Simulation summary

DFT (PBEsol) predicts that MnP-type CrP(001) (5.9 Å thin film) (remark: doubtful) has a ⟨dNN⟩ of 2.267 Å, a distance between the top and bottom atomic planes of the slab of 4.988 Å and a minimum atomic pair distance r_min of 2.256 Å.
PET-OMat-S (machine-learned potential) predicts that ordered Sn0.0625Ge0.0625Si0.875 (space group Cm) has a Voigt–Reuss–Hill shear modulus of 54.42 GPa, an E_VRH of 133.0 GPa, a frequency of the highest optical mode at Γ in the computed cell of 495.2 cm⁻¹, a GeSi7–SnSi7 mixing energy (C2/m endmembers as reference) of 2.565 meV per atom, a Poisson's ratio νH in the Hill approximation of 0.222 and a HV (empirical estimate) of 8.218 GPa.
DFT (PBEsol) gives Se4 Ta1 V1(010) (space group Cmmm) (8.9 Å thin film) a magnetic moment per atom of 0.30 μB/atom.
BLYP gives a Br_Se center (site 3 of 3) in ordered TaS0.5Se1.5 (space group P3m1) (site fraction 1/12) a mean density of states in a window of roughly ±0.4 eV centred on EF of 0.556 states/eV per atom.
DFT (PBE) predicts that ordered PbS0.5Se0.5(11-20) (space group R-3m) (8.6 Å thin film) has an ionization potential of 4.70 eV.
DFT (PBEsol) gives Co1 Fe1(001) (space group P2/c) (5.7 Å thin film) a ⟨dNN⟩ of 2.338 Å, a distance between the top and bottom atomic planes of the slab of 4.437 Å and a minimum atomic pair distance r_min of 2.281 Å.
When Au (Fm-3m) is measured, the volume is 16.96 Å³/atom (diffraction). PBEsol+D3(BJ) predicts that face-centered cubic Au has an average volume per atom of 16.4 Å3/atom.
DFT (PBEsol) predicts that K2 Nb1 O6 Ta1 (space group R3m) (remark: doubtful: it includes the strain energy of another functional's geometry) has a KNbO3–KTaO3 mixing energy (R3m endmembers as reference) of 3.904 meV per atom.
PBE+U predicts that ordered Cd0.25Zn0.75O (space group Amm2) has a harmonic average of the effective mass of holes over crystal directions of 0.559 mₑ.
rSCAN gives a two-dimensional structure of ordered W0.5Mo0.5Te2 a vacuum work function of 4.71 eV.
DFT (r2SCAN) gives Al5 As4 Ga1 Sb2 (space group Pmm2) an electron effective mass of 0.35 mₑ.
PBE+D3(BJ) predicts that a sheet of WMo2S6 (space group Cm) (2 layers) has a ⟨dNN⟩ of 2.402 Å, a thickness between the outermost atoms of 9.181 Å and a mean interlayer distance of 6.038 Å.
DFT (PBEsol) predicts that a Li_Cr center in Cr1 Mn2 Te3 (space group P-1) (site fraction 1/4) has an energy of substitution of -1.87 eV.
LDA (VWN) predicts that Co1 Cu1(10-10) (space group P-3m1) (8.6 Å thin film) has a magnetic moment per atom of 0.79 μB/atom.
In experiments on Si0.5Ge0.5 (alloy, amorphous), the optical gap is 1.45 eV (film, hydrogenated a-Si,Ge:H, about 50 at.% Ge, glow discharge, Tauc plot). GFN1-xTB (tight binding) predicts that P substituting for Ge in zinc-blende SiGe (space group F-43m) (1 in 16) has a calculated largest gap near EF of 0.360 eV and a calculated energy gap between occupied and unoccupied states of 0.000 eV.
DFT (r2SCAN) gives ordered Sn0.5Ge0.5(0001) (space group R-3m) (21.5-Å-thick slab passivated with hydrogen) a vacuum work function of 4.61 eV.
DFT (PBEsol) gives a Pt_Pd⁰ center (next to 9 Pd and 3 Pt) in Pd4 Pt1 (space group R-3m) (calculated in a cell of 35 atoms) an average outward movement of the atoms coordinating the defect site of 0.000 Å and a greatest distance moved by any host atom of 0.006 Å.
HSE06@PBE gives As2 Ga1 In3 P2(010) (space group Cm) (8.3 Å thin film) an electron affinity (EA) of 3.68 eV.
DFT-LDA predicts that Cd2 S4 Se1 Zn3 (space group R3m) has a harmonic average of the effective mass of holes over crystal directions of 0.315 mₑ.
DFT (PBE) gives the (001) surface of BaSi (space group Cmcm) (16.4 Å film) (remark: doubtful: it includes the strain energy of another functional's geometry) a specific surface energy of 0.45 J/m2.
DFT (PBEsol) gives a Si_In center in In1 O4 Sc1 Zn1 (space group R3m) (site fraction 1/4) an a of 3.369 Å, a c of 26.09 Å, a ⟨d⟩ from the doped site to its 6 NNs of 1.873 Å and a volume change per atom of -3.108 %.
DFT (PBE) gives Zr3WCoRuSi3 (space group Pm) a mean density of states in a window of roughly ±0.4 eV centred on EF of 0.502 states/eV per atom and a Zr3WRu2Si3–Zr3WCo2Si3 mixing energy (Amm2 endmembers as reference) of -0.518 meV per atom.
As measured, Ca1 Ir1 O3 (Cmcm) has a saturation moment per atom of 0.008 μB (polycrystal, 5 K, SQUID magnetometry). DFT (PBEsol) predicts that Ca1 Ir1 O3 (space group Cmcm) has a magnetic moment per atom of 0.13 μB/atom.
DFT (PBE) gives Al4Sb3As (space group P-43m) an E_f of -0.22 eV per atom.
revPBE gives epsilon-TaN(10-10) (space group P-62m) (16.3 Å thin film) a mean density of states in a window of roughly ±0.2 eV centred on EF of 0.227 states/eV per atom.
DFT (PBE) gives Al2 S3 (space group R-3c) an a of 6.080 Å and a c of 16.47 Å.
r2SCAN+rVV10 gives a neutral Cr vacancy in Cr2O3 (space group R-3c) (40-atom cell, Cr-rich) (remark: doubtful: it includes the strain energy of another functional's geometry) a defect formation enthalpy ΔHf of 6.27 eV.
PW91 predicts that a sheet of Pt2Se3Te (space group P3m1) (1 layer) (remark: doubtful: the gap is so narrow that the bands may be crossed or inverted) has a calculated minimum direct band gap of 0.658 eV.
DFT (PBE) gives Al1 C1 Hf1 Nb1(10-10) (space group P-3m1) (8.3 Å thin film) a vacuum work function of 3.97 eV.
In the lab, CdF2 (fluorite, Fm-3m) shows an electron affinity of 4 eV (single crystal, photoemission yield). optB86b-vdW gives fluorite CdF2(110) (space group Fm-3m) (5.6 Å thin film) an electron affinity (EA) of 4.29 eV.
SevenNet-0 (machine-learned potential) gives a Cl_Te center (site 5 of 7) in Mo3 Se1 Te7 W1 (space group P3m1) (site fraction 1/28) (remark: doubtful: it includes the strain energy of another functional's geometry) an energy of substitution of -0.61 eV.
DFT (PBEsol) gives MgCN2 (space group C2/m) an average volume per atom of 10.8 Å3/atom.